{"formula": "ordered In0.25Ga0.75Se", "sg": "P63mc", "xc": "r2SCAN+rVV10 and r2SCAN", "single-crystal elastic constant C11 [GPa]": 93.3, "single-crystal elastic constant C12 [GPa]": 26.6, "single-crystal elastic constant C13 [GPa]": 10.5, "single-crystal elastic constant C33 [GPa]": 33.7, "single-crystal elastic constant C44 [GPa]": 9.3}
{"formula": "GeB4O7", "sg": "Pmn21", "xc": "r2SCAN", "single-crystal elastic constant C44 [GPa]": 103, "single-crystal elastic constant C55 [GPa]": 119, "single-crystal elastic constant C66 [GPa]": 130}
{"formula": "BiInO3", "sg": "R3c", "xc": "r2SCAN", "single-crystal elastic constant C11 [GPa]": 171, "single-crystal elastic constant C12 [GPa]": 109, "single-crystal elastic constant C13 [GPa]": 40.9, "single-crystal elastic constant C33 [GPa]": 114, "single-crystal elastic constant C44 [GPa]": 32.6, "single-crystal elastic constant C14 [GPa]": 17.1}
{"formula": "ordered RuAs0.5P1.5", "sg": "Pm", "xc": "r2SCAN", "single-crystal elastic constant C11 [GPa]": 389, "single-crystal elastic constant C12 [GPa]": 124, "single-crystal elastic constant C13 [GPa]": 115, "single-crystal elastic constant C22 [GPa]": 311, "single-crystal elastic constant C23 [GPa]": 44.6, "single-crystal elastic constant C33 [GPa]": 470}
{"formula": "Cu2Sc2O5", "sg": "Pna21", "xc": "r2SCAN and HSE06", "single-crystal elastic constant C44 [GPa]": 64.9, "single-crystal elastic constant C55 [GPa]": 83.4, "single-crystal elastic constant C66 [GPa]": 40.1}
{"formula": "SrCoRuO6", "sg": "P312", "xc": "r2SCAN+U and HSE06", "single-crystal elastic constant C11 [GPa]": 234, "single-crystal elastic constant C12 [GPa]": 123, "single-crystal elastic constant C13 [GPa]": 59.5, "single-crystal elastic constant C33 [GPa]": 113, "single-crystal elastic constant C44 [GPa]": 39.0, "single-crystal elastic constant C15 [GPa]": -18.8}
{"formula": "AgBS2", "sg": "P21", "xc": "r2SCAN", "single-crystal elastic constant C44 [GPa]": 22.2, "single-crystal elastic constant C55 [GPa]": 10.5, "single-crystal elastic constant C66 [GPa]": 15.3, "single-crystal elastic constant C15 [GPa]": -2.7, "single-crystal elastic constant C25 [GPa]": 3.7, "single-crystal elastic constant C35 [GPa]": 0.4}
{"formula": "alpha-cristobalite GeO2", "sg": "P41212", "xc": "r2SCAN", "single-crystal elastic constant C11 [GPa]": 47.9, "single-crystal elastic constant C12 [GPa]": 2.7, "single-crystal elastic constant C13 [GPa]": 9.7, "single-crystal elastic constant C33 [GPa]": 42.8, "single-crystal elastic constant C44 [GPa]": 46.6, "single-crystal elastic constant C66 [GPa]": 12.8}
{"formula": "Au2(SeO3)2(SeO4)", "sg": "Cmc21", "xc": "r2SCAN+rVV10 and r2SCAN", "single-crystal elastic constant C44 [GPa]": 5.9, "single-crystal elastic constant C55 [GPa]": 18.7, "single-crystal elastic constant C66 [GPa]": 9.2}
{"formula": "Li2SiF6", "sg": "P321", "xc": "r2SCAN", "single-crystal elastic constant C11 [GPa]": 109, "single-crystal elastic constant C12 [GPa]": 37.1, "single-crystal elastic constant C13 [GPa]": 27.6, "single-crystal elastic constant C33 [GPa]": 83.0, "single-crystal elastic constant C44 [GPa]": 25.9, "single-crystal elastic constant C14 [GPa]": -1.1}
{"formula": "Cd2OS", "sg": "Cmc21", "xc": "r2SCAN", "single-crystal elastic constant C44 [GPa]": 20.9, "single-crystal elastic constant C55 [GPa]": 19.7, "single-crystal elastic constant C66 [GPa]": 5.5}
{"formula": "Ca2GaRhO5", "sg": "Cmc21", "xc": "r2SCAN", "single-crystal elastic constant C11 [GPa]": 279, "single-crystal elastic constant C12 [GPa]": 81.6, "single-crystal elastic constant C13 [GPa]": 52.6, "single-crystal elastic constant C22 [GPa]": 333, "single-crystal elastic constant C23 [GPa]": 97.4, "single-crystal elastic constant C33 [GPa]": 114}
{"formula": "SrSi6N8", "sg": "Imm2", "xc": "r2SCAN", "single-crystal elastic constant C44 [GPa]": 84.9, "single-crystal elastic constant C55 [GPa]": 132, "single-crystal elastic constant C66 [GPa]": 93.5}
{"formula": "Ga2Se2S", "sg": "Cc", "xc": "r2SCAN", "single-crystal elastic constant C11 [GPa]": 53.9, "single-crystal elastic constant C12 [GPa]": 21.0, "single-crystal elastic constant C13 [GPa]": 14.5, "single-crystal elastic constant C22 [GPa]": 68.1, "single-crystal elastic constant C23 [GPa]": 18.7, "single-crystal elastic constant C33 [GPa]": 108}
{"formula": "Sr2Al2GeO7", "sg": "P21", "xc": "r2SCAN", "single-crystal elastic constant C44 [GPa]": 67.3, "single-crystal elastic constant C55 [GPa]": 43.5, "single-crystal elastic constant C66 [GPa]": 41.1, "single-crystal elastic constant C15 [GPa]": 0.6, "single-crystal elastic constant C25 [GPa]": -0.6, "single-crystal elastic constant C35 [GPa]": -0.8}
{"formula": "ZnInON", "sg": "Pca21", "xc": "r2SCAN", "single-crystal elastic constant C11 [GPa]": 202, "single-crystal elastic constant C12 [GPa]": 120, "single-crystal elastic constant C13 [GPa]": 93.0, "single-crystal elastic constant C22 [GPa]": 217, "single-crystal elastic constant C23 [GPa]": 101, "single-crystal elastic constant C33 [GPa]": 198}
{"formula": "KAsSe2", "sg": "Cc", "xc": "r2SCAN+rVV10 and r2SCAN", "single-crystal elastic constant C44 [GPa]": 5.8, "single-crystal elastic constant C55 [GPa]": 8.8, "single-crystal elastic constant C66 [GPa]": 10.9, "single-crystal elastic constant C15 [GPa]": 2.3, "single-crystal elastic constant C25 [GPa]": 1.7, "single-crystal elastic constant C35 [GPa]": 3.8}
{"formula": "MgCd2Se3", "sg": "Imm2", "xc": "r2SCAN+rVV10 and r2SCAN", "single-crystal elastic constant C44 [GPa]": 22.5, "single-crystal elastic constant C55 [GPa]": 22.6, "single-crystal elastic constant C66 [GPa]": 8.5}
{"formula": "Ba2Si5N8", "sg": "Pmn21", "xc": "r2SCAN", "single-crystal elastic constant C44 [GPa]": 113, "single-crystal elastic constant C55 [GPa]": 105, "single-crystal elastic constant C66 [GPa]": 91.5}
{"formula": "monoclinic Cu2SiS3", "sg": "Cc", "xc": "r2SCAN", "single-crystal elastic constant C44 [GPa]": 34.9, "single-crystal elastic constant C55 [GPa]": 32.8, "single-crystal elastic constant C66 [GPa]": 42.8, "single-crystal elastic constant C15 [GPa]": 12.7, "single-crystal elastic constant C25 [GPa]": -14.3, "single-crystal elastic constant C35 [GPa]": -1.1}
{"formula": "MnFe(PO4)2", "sg": "Pmn21", "xc": "r2SCAN+U and HSE06", "single-crystal elastic constant C11 [GPa]": 164, "single-crystal elastic constant C12 [GPa]": -8.8, "single-crystal elastic constant C13 [GPa]": -1.2, "single-crystal elastic constant C22 [GPa]": 148, "single-crystal elastic constant C23 [GPa]": 36.7, "single-crystal elastic constant C33 [GPa]": 118}
{"formula": "LiVO2(TeO3)", "sg": "P212121", "xc": "r2SCAN", "single-crystal elastic constant C11 [GPa]": 59.7, "single-crystal elastic constant C12 [GPa]": 15.9, "single-crystal elastic constant C13 [GPa]": 27.6, "single-crystal elastic constant C22 [GPa]": 81.0, "single-crystal elastic constant C23 [GPa]": 27.6, "single-crystal elastic constant C33 [GPa]": 79.7}
{"formula": "Hg(OH)F", "sg": "P212121", "xc": "r2SCAN", "single-crystal elastic constant C11 [GPa]": 69.5, "single-crystal elastic constant C12 [GPa]": 34.3, "single-crystal elastic constant C13 [GPa]": 39.0, "single-crystal elastic constant C22 [GPa]": 47.3, "single-crystal elastic constant C23 [GPa]": 31.5, "single-crystal elastic constant C33 [GPa]": 106}
{"formula": "NiGeS", "sg": "Pca21", "xc": "r2SCAN", "single-crystal elastic constant C44 [GPa]": 67.6, "single-crystal elastic constant C55 [GPa]": 75.3, "single-crystal elastic constant C66 [GPa]": 69.6}
{"formula": "BiGaTe", "sg": "Cm", "xc": "r2SCAN+rVV10 and r2SCAN", "single-crystal elastic constant C46 [GPa]": -4.6}
{"formula": "Ca2Nb2O7", "sg": "P21", "xc": "r2SCAN", "single-crystal elastic constant C44 [GPa]": 41.4, "single-crystal elastic constant C55 [GPa]": 66.4, "single-crystal elastic constant C66 [GPa]": 91.6, "single-crystal elastic constant C15 [GPa]": -0.1, "single-crystal elastic constant C25 [GPa]": -1.4, "single-crystal elastic constant C35 [GPa]": -0.1}
{"formula": "chalcopyrite AgGaS2", "xc": "r2SCAN", "single-crystal elastic constant C11 [GPa]": 90.4, "single-crystal elastic constant C12 [GPa]": 60.7, "single-crystal elastic constant C13 [GPa]": 59.7, "single-crystal elastic constant C33 [GPa]": 79.4, "single-crystal elastic constant C44 [GPa]": 23.6, "single-crystal elastic constant C66 [GPa]": 32.9, "measured": "C11 = 87.9 GPa (tetragonal, single crystal, 298 K), C12 = 58.4 GPa (chalcopyrite, Brillouin scattering), C13 = 59.6 GPa (average of published measurements), C33 = 75.8 GPa (tetragonal, single crystal, 298 K), C44 = 24.1 GPa (chalcopyrite, Brillouin scattering), C66 = 30.8 GPa (tetragonal, single crystal, 298 K)"}
{"formula": "BaP10", "sg": "Cmc21", "xc": "r2SCAN", "single-crystal elastic constant C44 [GPa]": 15.5, "single-crystal elastic constant C55 [GPa]": 22.5, "single-crystal elastic constant C66 [GPa]": 9.4}
{"formula": "AgInGeSe4", "sg": "I-4", "xc": "r2SCAN+rVV10 and r2SCAN", "single-crystal elastic constant C11 [GPa]": 46.4, "single-crystal elastic constant C12 [GPa]": 18.1, "single-crystal elastic constant C13 [GPa]": 30.7, "single-crystal elastic constant C33 [GPa]": 44.4, "single-crystal elastic constant C44 [GPa]": 20.7, "single-crystal elastic constant C66 [GPa]": 13.5}
{"formula": "Nb3O5", "sg": "Cc", "xc": "PBEsol+U", "single-crystal elastic constant C11 [GPa]": 262, "single-crystal elastic constant C12 [GPa]": 117, "single-crystal elastic constant C13 [GPa]": 166, "single-crystal elastic constant C22 [GPa]": 180, "single-crystal elastic constant C23 [GPa]": 146, "single-crystal elastic constant C33 [GPa]": 265}
{"formula": "TiFeIrAl", "sg": "F-43m", "xc": "r2SCAN", "single-crystal elastic constant C11 [GPa]": 415, "single-crystal elastic constant C12 [GPa]": 139, "single-crystal elastic constant C44 [GPa]": 150}
{"formula": "Cu2AlBSe4", "sg": "I-4", "xc": "r2SCAN", "single-crystal elastic constant C11 [GPa]": 117, "single-crystal elastic constant C12 [GPa]": 61.9, "single-crystal elastic constant C13 [GPa]": 67.4, "single-crystal elastic constant C33 [GPa]": 121, "single-crystal elastic constant C44 [GPa]": 52.5, "single-crystal elastic constant C66 [GPa]": 52.9}